{"compound": "double perovskite Sr2SmTaO6", "method": "r2SCAN meta-GGA", "volume [Å³/atom]": 14.5}
{"compound": "sodium cuprate(III) (NaCuO2)", "space_group": "#12", "method": "r2SCAN's bands fitted to HSE06's (with spin-orbit coupling)", "band gap of the bands used, in HSE06 with spin-orbit coupling [eV]": 2.58}
{"compound": "CsBiO2", "space_group": "C2/c", "system": "temperature: 300", "method": "Boltzmann equation in PET-MAD, on a structure that the potential relaxed and DFT didn't", "mean lattice thermal conductivity at 300 K by the Boltzmann equation in a learned potential [W/(m K)]": 1.23, "lattice thermal conductivity in its best direction at 300 K by the Boltzmann equation in a learned potential [W/(m K)]": 2.16, "lattice thermal conductivity in its worst direction at 300 K by the Boltzmann equation in a learned potential [W/(m K)]": 0.48, "ratio of the best direction's lattice thermal conductivity to the worst's at 300 K by the Boltzmann equation in a learned potential": 4.49, "mean lattice thermal conductivity with one isotope of each element at 300 K by the Boltzmann equation in a learned potential [W/(m K)]": 1.23, "mean width of the phonons, as a share of their frequency, at 300 K by the Boltzmann equation in a learned potential [%]": 4.8}
{"compound": "Al1 C1 O1 Sc1", "space_group": "#164", "method": "r2SCAN meta-GGA", "volume [Å³/atom]": 11.7, "experimental value": "Al1 C1 O1 Sc1 (R-3m): volume 11.55 Å³/atom (293 K, diffraction)"}
{"compound": "Al3 Pd2 Pr1", "space_group": "#191", "method": "r2SCAN meta-GGA", "remark": "4f levels left out", "calculated band gap [eV]": 0.00}
{"compound": "Lu1 Pd2 Sb1", "space_group": "#225", "method": "r2SCAN meta-GGA", "formation energy [eV/atom]": -0.87}
{"compound": "Mg3 O5 Zn2", "space_group": "#139", "method": "an optimally tuned hybrid with spin-orbit coupling", "calculated band gap [eV]": 5.26}
{"compound": "As1 Pa7", "space_group": "#225", "method": "PET-OMat, quasi-harmonic to first order, on a structure that the potential relaxed and DFT didn't", "thermal expansion along c at 300 K by a learned potential [10⁻⁶/K]": 1.7}
{"compound": "Bi3 Ca3 La1", "space_group": "#161", "method": "r2SCAN+rVV10", "density [g/cm³]": 6.46, "energy above competing phases [meV/atom]": -19, "cohesive energy [eV/atom]": 3.79}
{"compound": "TlPbLaCl6", "space_group": "P-6", "method": "r2SCAN+rVV10", "lowest optical vibration [cm⁻¹]": 14, "top vibration frequency [cm⁻¹]": 253}
{"compound": "Cd2 O6 Sb1 Sc1", "space_group": "#146", "method": "HSE06 hybrid DFT", "volume [Å³/atom]": 12.2}
{"compound": "PdSiS", "space_group": "Pca21", "method": "HSE06 hybrid DFT", "calculated least direct gap [eV]": 1.27}
{"compound": "Fe1 N2 Nb1", "space_group": "#194", "method": "r2SCAN meta-GGA", "largest atomic moment [μB]": 3.59, "magnetisation [T]": 0.00, "size of the spin polarisation at Fermi level [%]": 0.0, "lead of parallel spins over the best other order [meV per magnetic atom]": -63.9}
{"compound": "In2TiO5", "space_group": "Imm2", "method": "DFT (PBE)", "electronic permittivity": 4.52, "lowest optical vibration at Γ [cm⁻¹]": 101, "highest vibration at Γ, with the longitudinal shift [cm⁻¹]": 811, "total width of the hyperbolic ranges [cm⁻¹]": 502}
{"compound": "LuPaO4", "space_group": "R-3m", "method": "r2SCAN meta-GGA", "static dielectric constant": 21.5}
{"compound": "ScOsIr6", "space_group": "Fm-3m", "method": "DFT (PBEsol)", "formation energy [eV/atom]": -0.35}
{"compound": "Mg1 Sn4 Te5", "space_group": "#156", "method": "r2SCAN meta-GGA", "density [g/cm³]": 5.61, "energy above competing phases [meV/atom]": 24, "cohesive energy [eV/atom]": 3.01}
{"compound": "Be1 F1 H1 O1", "space_group": "#31", "system": "gap: G0W0", "method": "the Bethe-Salpeter equation (on r2SCAN's bands)", "binding energy of the lowest singlet exciton by the Bethe-Salpeter equation [eV]": 1.590, "height of the first bright exciton above the lowest singlet [meV]": 0.000, "total oscillator strength of the first bright exciton [per nm³]": 1.07, "height of the lowest singlet exciton above the lowest triplet [meV]": 484.7}
{"compound": "B2 O6 Rb1 V1", "space_group": "#31", "method": "r2SCAN meta-GGA", "density [g/cm³]": 3.17, "energy above competing phases [meV/atom]": 28, "cohesive energy [eV/atom]": 5.99}
{"compound": "ZnBe3I4Br4", "space_group": "C2", "method": "r2SCAN+rVV10", "formation energy [eV/atom]": -0.88}
{"compound": "BaPbCl4", "space_group": "I41/amd", "method": "r2SCAN meta-GGA", "formation energy [eV/atom]": -2.16}
{"compound": "strontium iodate (Sr(IO3)2)", "space_group": "#4", "method": "r2SCAN meta-GGA", "calculated least direct gap [eV]": 4.24}
{"compound": "S3 Se1 Sn1 Sr2", "space_group": "#40", "method": "G₀W₀@r2SCAN", "calculated excess of the least direct gap over the band gap by G0W0, before the exciton [eV]": 0.02}
{"compound": "Au1 Ca1 Sb1", "space_group": "#194", "method": "r2SCAN+rVV10", "volume [Å³/atom]": 25.1, "experimental value": "volume 23.85 Å³/atom (diffraction)"}
{"compound": "Ag2 Ge1 S4 Sr1", "space_group": "#121", "method": "r2SCAN with independent particles and r2SCAN's gap, at long wavelengths", "long-wave birefringence by independent particles": 0.236, "long-wave refractive index by independent particles": 2.55}
{"compound": "CuGa5Se8", "space_group": "P-42m", "method": "r2SCAN meta-GGA", "mean mass of the heavier carrier [mₑ]": 1.36}
{"compound": "Cs1 S2 Sb1", "space_group": "#8", "method": "r2SCAN+rVV10", "formation energy [eV/atom]": -0.79}
{"compound": "N3 V1 Zn2", "space_group": "#36", "method": "r2SCAN+rVV10", "density [g/cm³]": 5.45, "energy above competing phases [meV/atom]": -113, "cohesive energy [eV/atom]": 4.42}
{"compound": "Sb(SO4)Cl", "space_group": "P-1", "method": "r2SCAN+rVV10", "volume [Å³/atom]": 17.6}
{"compound": "Al5 B4 Mo4 Ni3", "space_group": "#47", "method": "a learned potential, at 300 K with vibrations, on a structure that the potential relaxed and DFT didn't", "volume at 300 K with vibrations by a learned potential [Å³ per atom]": 11.58}
{"compound": "beta-InGaO3", "method": "a calculation of effective masses (r2SCAN on HSE06's structure, without spin-orbit coupling)", "hole mass in the lightest direction [mₑ]": 1.56, "hole mass in the heaviest direction [mₑ]": 24.32, "holes' distance to the next band at their edge [eV]": 0.34, "least vertical distance from the electrons' band to the next, near its edge, in r2SCAN [eV]": 3.74, "holes' least distance to the next band, among the states near their edge [eV]": 0.10}
{"compound": "Cl8 Te3 Zr2", "space_group": "#5", "method": "HSE06 with spin-orbit coupling", "excess of the least direct gap over the band gap with spin-orbit coupling in HSE06 [eV]": 0.10, "valley splitting of the valence edge in HSE06 [meV]": 436}